Simulation summary

At the r2SCAN+rVV10 level, a neutral In-on-Ga antisite (next to 1 As and 3 P) in InGaPAs (space group P3m1) (32-atom cell) shows a calculated largest energy gap near the Fermi level of 0.342 eV and a calculated electronic gap between occupied and empty levels of 0.342 eV.
At the HSEsol level, substitutional Mg on the Na site in Na$_6$MnCl$_8$ (space group No. 225) (16.7% Mg) (remark: doubtful: the moment doesn't fit the electron count, so bands are partly filled on this k-mesh) shows a calculated largest energy gap near the Fermi level of 2.947 eV, a calculated electronic gap between occupied and empty levels of 0.000 eV, a total magnetization of the cell of 4.25 μ_B and a largest local spin magnetic moment μ$_{spin}$ of 4.074 μ_B.
In the lab, Ta2O5 (phase not stated) shows a band gap of 4.0 eV (n-type). According to DFT (r2SCAN), substitutional N on the O site (site 1 of 3) in B-tantalum pentoxide (5% N) has a calculated largest energy gap near the Fermi level of 1.816 eV and a calculated electronic gap between occupied and empty levels of 0.861 eV.
Experimentally, In0.8Al0.2P (P63mc) has a band gap of 1.8 eV (nanostructure, 300 K, broad cathodoluminescence peak assigned to the shell). At the HSE06@PBE level, ordered In$_{0.8}$Al$_{0.2}$P (space group No. 82) shows a calculated largest energy gap near the Fermi level of 1.840 eV and a calculated electronic gap between occupied and empty levels of 1.840 eV.
When Ga0.75Al0.25N (alloy, P63mc) is measured, the band gap is 3.95 eV (film, 106 nm, 300 K, spectroscopic ellipsometry). At the WC level, ordered Ga$_{0.75}$Al$_{0.25}$N (space group No. 6) shows a calculated largest energy gap near the Fermi level of 2.229 eV and a calculated electronic gap between occupied and empty levels of 2.229 eV.
At the PBE+D3(BJ) level, substitutional Cd on the Bi site in a sheet of SnBiSbSe$_4$ (1 in 4) shows a calculated largest energy gap near the Fermi level of 0.504 eV and a calculated electronic gap between occupied and empty levels of 0.000 eV.
At the vdW-DF-C09 level, Rb$_2$MoAgCl$_6$ (space group No. 225) shows a calculated largest energy gap near the Fermi level of 0.813 eV and a calculated electronic gap between occupied and empty levels of 0.813 eV.
According to HSE06@PBE, W4SeTe7 (space group Pm) has a calculated largest energy gap near the Fermi level of 1.147 eV and a calculated electronic gap between occupied and empty levels of 1.147 eV.
According to DFT (PBE), SnSiO4 (space group P-421m) has a calculated largest energy gap near the Fermi level of 2.032 eV and a calculated electronic gap between occupied and empty levels of 2.032 eV.
According to HSE06@PBE, a neutral vacant Se site (site 2 of 5) in Cd$_6$SSe$_5$ (space group No. 8) (24-atom cell) has a calculated largest energy gap near the Fermi level of 1.367 eV and a calculated electronic gap between occupied and empty levels of 1.367 eV.
At the DFT (PBE) level, an atomically thin sheet of ordered W$_{0.5}$Mo$_{0.5}$S$_2$ shows a calculated largest energy gap near the Fermi level of 1.818 eV and a calculated electronic gap between occupied and empty levels of 1.818 eV.
Experiment gives undoped CuAl0.5Ga0.5O2 (alloy, R-3m) a band gap of 2.84 eV (optical absorption). At the HSEsol level, a neutral vacant Al site in Cu$_2$GaAlO$_4$ (space group No. 164) (32-atom cell) shows a calculated largest energy gap near the Fermi level of 1.287 eV, a calculated electronic gap between occupied and empty levels of 0.000 eV, a total magnetization of the cell of 3 μ_B and a largest local spin magnetic moment μ$_{spin}$ of 0.264 μ_B.
Experimentally, Al0.25In0.75P (alloy, P63mc) has a band gap of 2.05 eV (nanostructure, 300 K, cathodoluminescence). According to r2SCAN+D3(BJ)-ATM, neutral antisite Al on the In sublattice in ordered Al$_{0.25}$In$_{0.75}$P (space group No. 215) (32-atom cell) has a calculated largest energy gap near the Fermi level of 1.786 eV and a calculated electronic gap between occupied and empty levels of 1.786 eV.
At the PBE0@PBE level, a neutral vacant S site in ordered SrSe$_{0.75}$S$_{0.25}$ (space group No. 221) (32-atom cell) shows a calculated largest energy gap near the Fermi level of 2.526 eV and a calculated electronic gap between occupied and empty levels of 1.221 eV.
According to HSE06@PBE, N substituting for P in Al3PAs2 (space group I-4m2) (1 in 5) has a calculated largest energy gap near the Fermi level of 2.041 eV and a calculated electronic gap between occupied and empty levels of 2.041 eV.
In the lab, undoped GaN (cubic, F-43m) shows a band gap of 3.3 eV. According to PBE+D3(BJ), substitutional Se on the N site in zinc blende gallium nitride (space group No. 216) (1 in 16) has a calculated largest energy gap near the Fermi level of 1.060 eV and a calculated electronic gap between occupied and empty levels of 0.000 eV.